Computed values

- LaCoO2S [Pmm2]: CHGNet 0.3.0 (machine-learned potential) (remark: doubtful: it relaxed to a cell whose proportions differ from the given one's by over 8%) cell volume per atom 16.1 Å^3/atom
- ScLaSb [I4/mmm, No. 139]: DFT-PBEsol E$_{f}$ -0.91 eV/atom
- ScYSi$_{2}$O$_{7}$ [C2, No. 5], -1% [100] uniaxial strain: PBE+D3(BJ)-ATM elastic strain energy 0.834 meV per atom, σ (uniaxial, tension positive) -2.228 GPa
- ordered Sn$_{0.25}$Ge$_{0.75}$O$_{2}$ [C2/m, No. 12]: DFT-PBEsol average electron effective mass 0.23 m_0
- cubic BaTiO3 [Pm-3m]: PBE0 calculated direct band gap 3.942 eV; vs experiment: band gap 3.41 eV (thermal gap from high-temperature equilibrium conductivity (above 600 C), conductivity minimum vs PO2)
- Sn$_{4}$InPdAu$_{2}$ [P2/m, No. 10], biaxially strained by +1.5% in the (001) plane: DFT (r2SCAN) lattice parameter a 5.673 Å, b-axis length 4.435 Å, unit cell dimension c 7.631 Å, crystal density 9.436 g/cm³, avg. NN distance r$_{NN}$ 2.775 Å, shortest center-to-vertex distance in the Pd coordination polyhedron 2.706 Å
- CsSrBr3 [Pnma], -2.25% uniaxial strain along [010]: PET-OMAD-S (machine-learned potential) elastic strain energy 1.519 meV per atom, σ (uniaxial, tension positive) -0.553 GPa
- EuNbO3 [Pm-3m]: DFT-PBEsol cell volume per atom 12.8 Å^3/atom; vs experiment: EuNbO3 (Imma): volume 12.92 Å³/atom (90 K, diffraction)
- ZnCd$_{3}$S$_{2}$Se$_{2}$ [Cm, No. 8]: DFT-PBEsol cell volume per atom 25.0 Å^3/atom
- GaAl$_{2}$NAs$_{2}$ [P3m1, No. 156], at the lattice parameters of Al$_{2}$GaNP$_{2}$: DFT-PBEsol density of states within about 0.2 eV of the Fermi energy 0.090 states/eV per atom
- TaBiBa$_{2}$O$_{6}$ [Pmm2, No. 25]: PET-OMAD-S (machine-learned potential) cell volume per atom 17.4 Å^3/atom
- PbHfO3 [I4/mcm]: DFT-PBE cell volume per atom 14.1 Å^3/atom; vs experiment: PbHfO3 (Pbam): volume 13.97 Å³/atom (diffraction)
- AlF$_{3}$ [Pm-3m, No. 221]: DFT-PBEsol calculated band gap 7.56 eV; vs experiment: AlF3 (R-3c): band gap 11.0 eV (approximate value)
- ordered Ge$_{0.25}$Si$_{0.75}$O$_{2}$ [P-4, No. 81], +3% [100] uniaxial strain: DFT-PBEsol elastic strain energy 1.956 meV per atom, σ (uniaxial, tension positive) 1.776 GPa
- sinoite (Si$_{2}$N$_{2}$O), biaxially strained by +1.5% in the (010) plane: DFT (r2SCAN) average electron effective mass 0.44 m_0
- Mg3AsH3 [Pm-3m]: PET-OMat-S (machine-learned potential) (remark: without LO-TO splitting) highest optical phonon frequency at Γ 627 cm⁻¹